Computed values

* CoAl2B6 (No. 166): GGA-PBEsol average volume per atom 8.1 Å3/atom
* beta-cristobalite-type GeO2 (I-42d): GGA-PBEsol average volume per atom 16.1 Å3/atom [experiment: GeO2 (P42/mnm): volume = 9.22 Å³/atom (diffraction)]
* HfMoPt8 (No. 2), uniaxial strain ε = +1.2% along [001]: GGA-PBEsol average volume per atom 15.4 Å3/atom
* BeMnN2 (No. 194): MACE-MPA-0 (machine-learned potential) average volume per atom 7.3 Å3/atom
* hexagonal GaN, uniaxial strain ε = -0.5% along [11-20]: PET-OMat-S+D3(BJ) (machine-learned potential) average volume per atom 11.5 Å3/atom [experiment: unstrained GaN (P63mc): volume = 11.52 Å³/atom (diffraction)]
* CsO3Cl (No. 11): GGA-PBEsol average volume per atom 22.1 Å3/atom [experiment: CsO3Cl (R3m): volume = 19.67 Å³/atom (298 K, diffraction)]
* SnGeS2 (No. 9): rev-vdW-DF2 average volume per atom 22.9 Å3/atom
* Sn3S4Se2 (P3m1), +3.6% biaxial strain in the (0001) plane: PBE+D3(BJ) average volume per atom 24.1 Å3/atom
* GeSb2Te4 (No. 119): GGA-PBEsol average volume per atom 30.7 Å3/atom
* Ga3Al2PAs4 (No. 160), uniaxial strain ε = -1% along [0001]: GFN1-xTB (tight binding) average volume per atom 22.6 Å3/atom
* CaCo2O4 (No. 227): r²SCAN average volume per atom 10.6 Å3/atom
* La2Ag4MgCd (No. 123): MACE-MPA-0 (machine-learned potential) average volume per atom 24.3 Å3/atom
* Sr2TiNbO6 (P4/mmm): GGA-PBEsol average volume per atom 12.4 Å3/atom
* EuPbS2 (R-3m), -4.5% biaxial strain in the (0001) plane: GGA-PBE average volume per atom 25.2 Å3/atom
* BiO2 (No. 136), rutile-type starting structure: r²SCAN+rVV10 average volume per atom 15.3 Å3/atom [experiment: BiO2 (P21/m): volume = 23.80 Å³/atom (298 K, diffraction)]
* FeCoNi2 (No. 25), ε_biax = +2.4% in the (010) plane: MEAM (force field) average volume per atom 11.5 Å3/atom
* Cd3ZnSe2Te2 (No. 156): Stillinger-Weber (force field) average volume per atom 29.2 Å3/atom
* Zn2SSe (No. 160): DFT-LDA average volume per atom 20.2 Å3/atom
* NaGaSeTe (No. 160): DFT-LDA average volume per atom 29.0 Å3/atom
* Ga6AsN5 (No. 157), ε_biax = +0.8% in the (0001) plane: SevenNet-0 (machine-learned potential) average volume per atom 13.6 Å3/atom
* MoSSe (No. 187), 35% unlike-species pairs, P-6m2 ordering: r²SCAN+D3(BJ) average volume per atom 19.1 Å3/atom
* In3AlN4 (Cm), -0.75% biaxial strain in the (001) plane: PET-OMAD-S (machine-learned potential) average volume per atom 14.0 Å3/atom
* Si5C3Ge2 (No. 119), pressure: 3 GPa: MACE-MPA-0 (machine-learned potential) (remark: doubtful: it relaxed to a cell whose proportions differ from the given one's by over 8%) average volume per atom 13.7 Å3/atom
* Ti4NbN5 (No. 139): GGA-PBEsol average volume per atom 9.6 Å3/atom
* NiCoPt2 (No. 65), ε_biax = -2% in the (010) plane: EAM (force field) average volume per atom 12.6 Å3/atom
* Al6P5N (No. 157), ε_biax = -1.2% in the (0001) plane: GFN1-xTB (tight binding) average volume per atom 19.5 Å3/atom
* Zr3N (No. 167): BLYP average volume per atom 19.0 Å3/atom
* Mo5B2Si T2 phase, pressure: 5 GPa: GGA-PBEsol average volume per atom 12.2 Å3/atom [experiment: Mo5B2Si (I4/mcm) at ambient pressure: volume = 12.46 Å³/atom (diffraction)]
* CaCdTe2Se8 (No. 82), pressure: 4 GPa: GGA-PBEsol average volume per atom 24.5 Å3/atom
* KGaSnO4 (No. 173): DFT-LDA average volume per atom 16.9 Å3/atom
* SrCaC2O6 (Pmc21): r²SCAN average volume per atom 12.4 Å3/atom [experiment: volume = 12.24 Å³/atom (diffraction)]
* Y2Zr2O7 (Fd-3m): PET-OMat-S+D3(BJ) (machine-learned potential) average volume per atom 13.1 Å3/atom